Calculated properties

Task: estimate the DFT-r2SCAN result for antifluorite K₂O [Fm3̄m, No. 225].
Answer: GH 14.81 GPa, Young's modulus (Voigt–Reuss–Hill average) 38.57 GPa, C11 67.41 GPa, C12 14.99 GPa and C44 9.91 GPa

Q: What does DFT (LDA) give for K₂TeI₆ [R3̄, No. 148]?
A: The computed band gap is 1.54 eV.
Experiment gives K2TeI6 (P21/c) an optical gap of 1.38 eV (optical).

Q: What does r2SCAN+D3(BJ) give for Hf₃S₄SeTe [P3m1, No. 156]?
A: The lattice parameter along the a axis is 3.683 Å, the c-axis length is 18.32 Å, the crystal density is 6.717 g/cm^3, the average nearest-neighbor distance ⟨dNN⟩ is 2.600 Å, the shortest Te–X distance (X in the first shell) is 2.858 Å and the maximum first-shell Te–neighbour separation r_max is 2.858 Å.

Q: What does PET-OMat-S (machine-learned potential) give for GaAlNb₄ [Cmmm, No. 65]?
A: The GH is 62.68 GPa, the Young's modulus (Voigt–Reuss–Hill average) is 165.1 GPa, the Voigt-Reuss-Hill Poisson ratio ν_VRH is 0.317, the longitudinal sound speed in the polycrystalline material is 5.626 km s⁻¹, the transverse elastic wave velocity in the polycrystal is 2.912 km s⁻¹ and the Debye temperature from elastic constants is 373.6 K.

Task: estimate the DFT-PBEsol result for W₂TaC [Cmmm, No. 65].
Answer: formation energy -0.08 eV/atom

Task: estimate the rVV10 result for C₂₀H₁₄N₄ [P1̄, No. 2] (at 3 GPa).
Answer: CBM effective mass 1.58 m_e

Q: What does SCAN0 give for Ga₃InP₂Sb₂ [Cmm2, No. 35] (P1-ordered) (remark: doubtful: it includes the strain energy of another functional's geometry)?
A: The ΔE vs. Cmm2 order is -0.020 meV/atom.

Task: estimate the DFT-r2SCAN result for Ba2GeSe4 [P21/m] (+1% biaxial strain in the (100) plane).
Answer: computed band gap 1.93 eV

Q: What does DFT-PBEsol give for Ag₆Co [R3̄m, No. 166]?
A: The V/N is 15.8 Å^3/atom.

Q: What does DFT-HSE06 give for MgNa₄Si₂Se₆ [C2, No. 5] (uniaxially strained by -3% along [100])?
A: The computed band gap is 3.69 eV.
Experiment gives unstrained MgNa4Si2Se6 (C2) a band gap of 2.85 eV (UV-vis-NIR diffuse reflectance).

Q: What does PBEsol+DMFT give for LaNbP2 [R-3m] (on the lattice of LaHfP2)?
A: The max. long-lived d moment (PM state) is 0.178 Bohr magnetons, the highest instantaneous on-site magnetic moment of the d electrons is 1.761 Bohr magnetons and the quasiparticle mass renormalization is 1.138.

Task: estimate the SevenNet-0 (machine-learned potential) result for AuCu₅Mg₈Ge₂ [C2/m, No. 12] (at 2 GPa).
Answer: V/N 16.4 Å^3/atom

Q: What does SevenNet-l3i5 (machine-learned potential) give for Ni₃Pd₃Co₄ [P3m1, No. 156] (ε = +2% along [112̄0], all other strain components zero)?
A: The strain energy is 4.239 meV/atom and the tension-positive uniaxial stress is 5.211 GPa.

Task: estimate the DFT-HSE06 result for Hf3Mn2Ag [P4/mmm] (at 15 GPa).
Answer: mean density of states in a window of roughly ±0.2 eV centred on EF 0.361 states/eV per atom

Q: What does HSE06+D3 give for AlGa₃TeSe₃ [P3m1, No. 156] (under biaxial strain of +1.5% in the (0001) plane, other dimensions fixed)?
A: The computed band gap is 1.12 eV.

Task: estimate the DFT-r2SCAN result for Ga₃S₄ [C2/m, No. 12].
Answer: V/N 18.6 Å^3/atom

Q: What does PET-OMat-S (machine-learned potential) give for PtCaP₆ [C2/m, No. 12] (same cell size and shape as SrPtP₆)?
A: The GH is 20.99 GPa, the Young's modulus (Voigt–Reuss–Hill average) is 52.64 GPa, the Voigt-Reuss-Hill Poisson ratio ν_VRH is 0.254, the longitudinal sound speed in the polycrystalline material is 4.037 km s⁻¹, the transverse elastic wave velocity in the polycrystal is 2.319 km s⁻¹ and the Debye temperature from elastic constants is 272.1 K.

Q: What does DFT-r2SCAN give for W2Mo2Ni [P1] (+1.5% biaxial strain in the (001) plane, other dimensions held)?
A: The mean density of states in a window of roughly ±0.2 eV centred on EF is 0.964 states/eV per atom, the strain energy is 11.46 meV/atom and the average in-plane normal stress (+ tensile, − compressive) is 8.282 GPa.

Task: estimate the AM05 result for Mn₃Co₂ [C2/m, No. 12] (remark: not the ground state).
Answer: mean density of states in a window of roughly ±0.2 eV centred on EF 1.504 states/eV per atom and largest on-site spin moment 0.000 Bohr magnetons

Q: What does OFR2 give for L12-ordered PtFe₃?
A: The V/N is 12.6 Å^3/atom.
In experiments on it, the volume is 12.97 Å³/atom (diffraction).

Task: estimate the DD-RSH-CAM result for MgRaSbH [P3m1, No. 156] (same cell size and shape as RaMgAsH).
Answer: computed band gap 2.37 eV

Q: What does DFT-r2SCAN give for SnZrPb₂O₆ [P4/mmm, No. 123]?
A: The V/N is 14.0 Å^3/atom.

Q: What does rVV10 give for Ta₄TiHf₃Si₄ [Amm2, No. 38] (uniaxially strained by -3% along [010])?
A: The mean density of states in a window of roughly ±0.4 eV centred on EF is 0.491 states/eV per atom.

Task: estimate the DFT-HSE06 result for CoW₂Ta [Fm3̄m, No. 225] (remark: not the ground state).
Answer: computed band gap 0.00 eV